Calculated properties

Calculations on rhombohedral Na<sub>3</sub>Sn<sub>2</sub>ClF<sub>6</sub> (#167) with HSEsol yield a mean atomic volume of 16.7 Å^3/atom.
Calculations on filled skutterudite PrFe<sub>4</sub>P<sub>12</sub> with DFT-LDA (remark: 4f moments left out) yield a net magnetization of 0.00 μ_B/atom.
Calculations on CeAl2 (Fd-3m) with DFT-LDA yield a second-order elastic constant C<sub>33</sub> of 175 GPa, a second-order elastic constant C<sub>44</sub> of 33.5 GPa and a second-order elastic constant C<sub>66</sub> of 33.5 GPa.
With AM05, we obtain for perovskite calcium stannate an a-axis lattice constant of 5.691 Å, a unit-cell edge length b of 7.898 Å and a c of 5.512 Å. Experiment gives it a = 3.92 Å (perovskite, cubic or pseudocubic cell, on the paper's own axes).
Calculations on rock-salt rubidium bromide with rVV10 yield a formation enthalpy of -1.79 eV/atom. When it is measured, the formation enthalpy is -391.2 kJ/mol (NaCl type, 298 K).
With HSEsol, we obtain for rock-salt potassium bromide a static relative permittivity of 5.0. As measured, it has a static permittivity of 4.9 (B1, 10^2 to 10^10 Hz).
With r2SCAN meta-GGA, we obtain for orthorhombic VAu<sub>2</sub> (#63) a spin magnetic moment of V of 2.21 Bohr magnetons.
With PBE+D3, we obtain for tetragonal BaLa<sub>2</sub>ZnO<sub>5</sub> (#140) a formation enthalpy of -2.88 eV/atom.
With revPBE+D3, we obtain for Cu3Au-type HfRh<sub>3</sub> a formation enthalpy of -0.74 eV/atom.
With mBJ, we obtain for defect chalcopyrite HgIn<sub>2</sub>Te<sub>4</sub> (on the r2SCAN+rVV10 structure) a computed lowest direct bandgap of 1.23 eV. In experiments on HgIn2Te4 (I-4), the band gap is 0.86 eV (defect chalcopyrite, 298 K, structure assignment uncertain).
With vdW-DF-cx, we obtain for orthorhombic YNiSi<sub>3</sub> (#65) a longitudinal acoustic velocity (v<sub>L</sub>) of 7.23 km s⁻¹, a transverse speed of sound of 4.35 km s⁻¹ and a Debye temperature of 567 K. Measurements on it find a Debye temperature of 466 K (orthorhombic Cmmm, single crystal, calorimetric, thermal relaxation calorimetry).
Calculations on hcp holmium with BLYP yield a mean atomic volume of 32.3 Å^3/atom. In the lab, it shows a volume of 31.12 Å³/atom (diffraction).